Simulation summary

Within DFT-LDA, ordered Rb0.75Na0.25Br (space group Pm-3m) is found to have an electron effective mass m* of 0.36 m_0.
B3N2P (space group Imm2) was studied in PET-OMAD-S (machine-learned potential), where its average volume per atom equals 8 Å^3/atom.
the rubidium lutetium sulfide RbLuS2 (space group R-3m) (in the RbLaS2 lattice) was studied in DFT (PBEsol), where its mean nearest-neighbor separation equals 2.969 Å and its avg. NN distance at the Lu site (6 neighbors) equals 2.807 Å.
half-Heusler ScPdSb (space group F-43m) was studied in r2SCAN meta-GGA, where its average volume per atom equals 21 Å^3/atom.
Within SevenNet-0 (machine-learned potential), B2 ZrRu (space group Pm-3m) is found to have a Hill shear modulus of 26.94 GPa, a polycrystalline Young's modulus (Hill) of 77.08 GPa, a c11 of 215.2 GPa, a c12 of 169.1 GPa, a c44 of 29.91 GPa and a polycrystalline Poisson's ratio ν (Hill average) of 0.430.
Within DFT (PBEsol), 6H-SiC (space group P63mc) (started as P63mc) is found to have a ρ of 3.216 g/cm3, a mean nearest-neighbor separation of 1.886 Å, a lattice constant a of 3.081 Å, a unit-cell parameter c of 15.12 Å and a min. NN distance for Si of 1.885 Å. As measured, it has a density of 3.21 g/cm³ (6H, calculated from cell, X-ray) and a = 3.08, c = 15.1 Å (α, 298 K).
Ti2CGe MAX phase (space group P63/mmc) (+1.5% uniaxial strain along [0001]) was studied in RPBE (remark: doubtful), where its near-Fermi-level density of states (DOS, window half-width ≈ 0.2 eV) equals 0.430 states/eV per atom.
Within DFT (PBEsol), the strontium tin phosphide SrSnP (space group P4/nmm) is found to have an average volume per atom of 28 Å^3/atom.
Within DFT (PBEsol), L12 Pd3Sn is found to have an average volume per atom of 16 Å^3/atom. As measured, it has a volume of 15.61 Å³/atom (diffraction).
the Ti-Ag-Cu-Ru compound TiAgCuRu (space group P4mm) was studied in DFT (PBEsol), where its average volume per atom equals 14 Å^3/atom.
Within rSCAN, Al3P2Sb (space group P3m1) is found to have a calculated E_g of 0.5 eV.
Within rSCAN, zinc-blende ZnSe (space group F-43m) (uniaxial strain ∥ [001]: -2%) is found to have an electron effective mass m* of 0.13 m_0. In experiments on unstrained ZnSe (F-43m), the electron mass is 0.134 m_e (conduction band edge).